First-principles data

Within LDA, K3TaSb2O9 (space group P-3m1) is found to have a lattice constant a of 5.578 Å and a c of 6.831 Å.

Within LDA, a cadmium substitutional on aluminum in hexagonal Rh<sub>3</sub>Al (space group P6<sub>3</sub>/mmc, no. 194) (1 of 6 replaced) is found to have a ΔE<sub>sub</sub> of 2.39 eV.

Within LDA, monoclinic K<sub>4</sub>Ta<sub>2</sub>Sb<sub>2</sub>O<sub>11</sub>N (space group Pm, no. 6) (distant dopant pair) is found to have a total magnetic moment per cell of 2 μB and a largest atomic spin magnetic moment of 0.729 μB.

Within HSE06@PBE, a nitrogen substitutional on oxygen (site 1 of 2) in tetragonal Rb<sub>3</sub>TaO<sub>8</sub> (space group I-42m, no. 121) (1 of 16 replaced) (remark: doubtful) is found to have a calculated largest energy gap near the Fermi level of 3.224 eV.

orthorhombic In<sub>3</sub>GaPSb<sub>3</sub> (space group Pmm2, no. 25) was studied in PET-OMAD-S (machine-learned potential), where its Hill-averaged shear modulus G<sub>H</sub> equals 22.34 GPa, its VRH-averaged elastic modulus E equals 57.96 GPa, its highest Gamma-point phonon wavenumber of the calculated cell equals 301.2 1/cm, its Poisson's ratio (Hill) equals 0.297, its calculated Vickers hardness (empirical relation) equals 3.373 GPa and its longitudinal wave velocity of the polycrystalline aggregate equals 3.749 km s⁻¹.

The (1 0 0) surface plane of tetragonal PtPdSi (space group I-4m2, no. 119) (12.1 Å thin film) was studied in GGA-PBEsol, where its density of states within about 0.2 eV of the Fermi energy equals 0.314 states/eV per atom.

Within GGA-PBE, the (0 1 0) surface plane of monoclinic Ga<sub>3</sub>AlP<sub>2</sub>As<sub>2</sub> (space group Cm, no. 8) (6.0 Å thin film) is found to have an average nearest-neighbor distance of 2.392 Å, a vertical distance between the film's topmost and bottommost nuclei of 4.571 Å and a minimum atomic pair distance r<sub>min</sub> of 2.344 Å.

A (001)-cut slab of Ba<sub>2</sub>SnO<sub>4</sub> (barium orthostannate) (≈13 Å thick, Ba → Sr substitution at the outermost Ba sites) was studied in GGA-PBEsol, where its electron affinity equals 1.97 eV.

Within r²SCAN+D3(BJ), a chlorine substitutional on tellurium (site 4 of 4) in trigonal ordered In<sub>0.25</sub>Ga<sub>0.75</sub>Te (space group P3m1, no. 156) (6.25% Cl doping, +2% biaxial strain in the (0001) plane) (remark: doubtful) is found to have a total magnetic moment per cell of 0.111 μB and a largest atomic spin magnetic moment of 0.011 μB.

orthorhombic WCr<sub>2</sub>Si<sub>6</sub> (space group C222, no. 21) was studied in GGA-PBEsol, where its bulk modulus B equals 217 GPa.

Within GGA-PBEsol, Ta2WCN2 (space group Amm2) is found to have a cell volume per atom of 10.6 A^3/atom.

An arsenic substitutional on germanium (site 4 of 4) in triclinic ordered Si<sub>0.5</sub>Ge<sub>0.5</sub> (space group P1, no. 1) (1 of 16 replaced) was studied in mBJ, where its calculated largest energy gap near the Fermi level equals 1.009 eV and its calculated occupied-unoccupied gap equals 0.000 eV. Measurements on Si0.5Ge0.5 (alloy, amorphous) find an optical gap of 1.45 eV (film, hydrogenated a-Si,Ge:H, about 50 at.% Ge, glow discharge, Tauc plot).

Within EAM (force field), γ-TiCu (space group P4/nmm) is found to have a cell volume per atom of 14.8 A^3/atom. In experiments on TiCu (P4/nmm), the volume is 14.22 Å³/atom (diffraction).

The (1 0 1) surface plane of L10 NiFe (8.1 Å thin film) was studied in GGA-PBEsol, where its average nearest-neighbor distance equals 2.438 Å, its vertical distance between the film's topmost and bottommost nuclei equals 6.054 Å and its minimum atomic pair distance r<sub>min</sub> equals 2.431 Å.

Within rev-vdW-DF2, rhombohedral ordered GeSe<sub>0.25</sub>S<sub>0.75</sub> (space group R3m, no. 160) is found to have a bulk modulus B of 42 GPa.

The (1 1 0) surface plane of orthorhombic AuCu<sub>2</sub>Al (space group Pmmm, no. 47) (6.6 Å thin film) was studied in GGA-PBEsol, where its density of states within about 0.2 eV of the Fermi energy equals 0.359 states/eV per atom.

A neutral silicon vacancy in monoclinic Ge<sub>2</sub>SiN<sub>4</sub> (space group Cc, no. 9) (28 atoms per supercell) was studied in GGA-PBE, where its calculated largest energy gap near the Fermi level equals 1.389 eV and its calculated occupied-unoccupied gap equals 0.093 eV.

The (0 1 0) surface plane of monoclinic InGaS<sub>3</sub> (space group Cm, no. 8) (5.7 Å thin film) was studied in GGA-PBE, where its surface formation energy equals 0.13 J m-2.

Within GGA-PBE, the (1 0 1) surface plane of tetragonal RhPb<sub>2</sub> (space group I4/mcm, no. 140) (8.9 Å thin film) is found to have a surface formation energy of 0.53 J m-2.

A15 Mo<sub>3</sub>Al was studied in GGA-PBEsol, where its density of states within about 0.4 eV of the Fermi energy equals 0.420 states/eV per atom, its Hill-averaged shear modulus G<sub>H</sub> equals 130.4 GPa, its VRH-averaged elastic modulus E equals 331.4 GPa, its second-order elastic constant C<sub>11</sub> equals 461.9 GPa, its second-order elastic constant C<sub>12</sub> equals 129.8 GPa and its second-order elastic constant C<sub>44</sub> equals 110.9 GPa.

Within GGA-PBEsol, the (1 0 0) surface plane of monoclinic NbO<sub>2</sub> (niobium dioxide) (space group C2/m, no. 12) (6.1 Å thin film) is found to have a surface formation energy of 1.42 J m-2.

trigonal Si<sub>3</sub>H (space group P-3m1, no. 164) was studied in WC, where its calculated bandgap equals 0.80 eV.

Within rev-vdW-DF2, a selenium substitutional on chlorine (1-fold site) in triclinic ZrCl<sub>4</sub> (zirconium(IV) chloride) (space group P-1, no. 2) (1 of 24 replaced) (remark: doubtful: it relaxed to a cell whose proportions differ from the given one's by over 8%) is found to have a total magnetic moment per cell of 1.001 μB and a largest atomic spin magnetic moment of 0.496 μB.

A selenium substitutional on arsenic (next to 1 Al and 3 Ga) in monoclinic Ga<sub>2</sub>AlAs<sub>3</sub> (space group Cm, no. 8) (-1% (001) epitaxial strain, dopant fraction 1/15) was studied in GGA-PBEsol, where its lattice constant a equals 7.012 Å, its lattice constant b equals 11.91 Å, its c equals 3.973 Å, its average nearest-neighbor distance at the 4-coordinate dopant site equals 2.547 Å and its relative change in mean atomic volume equals 0.788 %.